{"formula": "Mg3Y2Hf", "sg": "P4/mmm", "xc": "DFT (PBEsol)", "resistivity times mean free path, ρλ (in the basal plane) [10⁻¹⁶ Ω m²]": 21.52, "resistivity times mean free path, ρλ (along c) [10⁻¹⁶ Ω m²]": 17.91, "Poisson's ratio (Hill average)": 0.300}
{"formula": "Sn2MgO2Cl2", "sg": "C2/m", "xc": "r2SCAN+rVV10", "hole mass (harmonic mean over directions) [m_e]": 0.830}
{"formula": "trigonal GeSi2", "sg": "P-3m1, #164", "case": "ε_biax = -1.5% in the (0001) plane", "xc": "PET-OMat-S (machine-learned potential)", "energy relative to the unstrained cell [meV/atom]": 5.787, "mean in-plane stress, positive in tension [GPa]": -2.959}
{"formula": "tetragonal LiPd2V", "sg": "P4/mmm, #123", "xc": "optB86b-vdW", "density of states within about 0.2 eV of the Fermi level [states/eV per atom]": 0.833, "mean Fermi velocity [10⁵ m/s]": 3.582}
{"formula": "tetragonal Br2IIn2Rb", "sg": "I4/mmm, #139", "xc": "PET-MAD-S 1.6 (machine-learned potential)", "volume [Å³/atom]": 41.0}
{"formula": "Mg4LaY", "sg": "F-43m", "xc": "DFT (PBEsol)", "formation energy [eV/atom]": -0.09}
{"formula": "orthorhombic ordered Ba0.5Sr1.5CoPdN", "sg": "Fmmm, #69", "xc": "DFT-LDA", "remark": "doubtful: it includes the strain energy of another functional's geometry", "energy of mixing from Sr2CoPdN and Ba2CoPdN in the P4/mmm structure [meV/atom]": 9.156}
{"formula": "Heusler HfPd2Al", "sg": "Fm-3m", "xc": "TASK", "density of states within about 0.4 eV of the Fermi level [states/eV per atom]": 0.479}
{"formula": "orthorhombic MoNi2", "sg": "Immm, #71", "case": "constrained to the MoPt2 lattice", "xc": "PET-MAD-S 1.6 (machine-learned potential)", "remark": "without LO-TO splitting", "highest zone-center phonon [cm-1]": 165}
{"formula": "monoclinic NbO6SnTa", "sg": "Cm, #8", "case": "ε_biax = -0.5% in the (001) plane", "xc": "DFT (PBEsol)", "lowest optical phonon at the zone centre (negative if imaginary) [cm⁻¹]": -61.87}
{"formula": "Al3NSb2", "sg": "I-4m2", "xc": "AM05", "density of states within about 0.2 eV of the Fermi level [states/eV per atom]": 0.188}
{"formula": "tetragonal Al2LaNi5", "sg": "I4/mmm, #139", "xc": "HSE06 hybrid DFT", "lowest optical phonon at the zone centre (negative if imaginary) [cm⁻¹]": 80.95}
{"formula": "monoclinic Ca2PbSe3SrTe", "sg": "Pm, #6", "xc": "PET-OMAD-S (machine-learned potential)", "formation energy [eV/atom]": -1.56}
{"formula": "tetragonal FeMn4", "sg": "I4/m, #87", "case": "under 12 GPa", "xc": "HISS", "remark": "doubtful: the run may have ended in a false, metastable or unconverged electronic or spin state", "calculated band gap [eV]": 0.00}
{"formula": "tetragonal CMo4", "sg": "I41/amd, #141", "xc": "r2SCAN meta-GGA", "density [g/cm³]": 9.511, "mean distance to the nearest neighbour [Å]": 2.138, "lattice constant a [Å]": 6.935, "lattice constant c [Å]": 5.747, "mean distance from the Mo site to its first shell of neighbours [Å]": 2.138}
{"formula": "monoclinic ordered CdGeAs0.5PSb0.5", "sg": "C2, #5", "xc": "PET-OMat-S (machine-learned potential)", "shear modulus (Hill average) [GPa]": 25.93, "Young's modulus (Hill average) [GPa]": 66.62, "Poisson's ratio (Hill average)": 0.284, "longitudinal speed of sound in a polycrystal [km/s]": 4.154, "transverse speed of sound in a polycrystal [km/s]": 2.279, "elastic Debye temperature [K]": 254.9}
{"formula": "tetragonal Al6BGaN8", "sg": "P-4m2, #115", "case": "ε_biax = +2% in the (001) plane", "xc": "HSE06 hybrid DFT", "calculated smallest direct gap [eV]": 4.225}
{"formula": "rhombohedral Al4PdSi", "sg": "R-3m, #166", "xc": "rMS-RPBEl", "remark": "doubtful: it includes the strain energy of another functional's geometry", "formation energy [eV/atom]": -0.29}
{"formula": "cubic Cl2Hg3Te2", "sg": "I213, #199", "xc": "HSE06 hybrid DFT", "calculated smallest direct gap [eV]": 2.888, "measured": "smallest direct gap = 2.82 eV (295 K, absorption edge)"}
{"formula": "orthorhombic Co5Pt", "sg": "Cmmm, #65", "xc": "r2SCAN+rVV10", "formation energy [eV/atom]": -0.06}
{"formula": "tetragonal Sc4Se3Si", "sg": "I4/mmm, #139", "case": "+1% uniaxial strain parallel to [100]", "xc": "r2SCAN meta-GGA", "remark": "without LO-TO splitting", "highest zone-center phonon [cm-1]": 368}
{"formula": "L12 NbRu3", "sg": "Pm-3m", "case": "+2% uniaxial strain along [001], other dimensions held", "xc": "DFT (PBEsol)", "remark": "without LO-TO splitting", "highest zone-center phonon [cm-1]": 200}
{"formula": "tetragonal ordered Hf0.5Zr0.5ZnCuAl", "sg": "P-4m2, #115", "xc": "DFT (PBEsol)", "elastic constant C33 [GPa]": 165.2, "elastic constant C44 [GPa]": 51.91, "Poisson's ratio (Hill average)": 0.357, "longitudinal speed of sound in a polycrystal [km/s]": 4.793, "transverse speed of sound in a polycrystal [km/s]": 2.260, "elastic Debye temperature [K]": 305.6}
{"formula": "tetragonal AsB2P", "sg": "P-4m2, #115", "case": "[100], [001] shear strain component = +3%", "xc": "DFT-LDA", "calculated smallest direct gap [eV]": 1.278}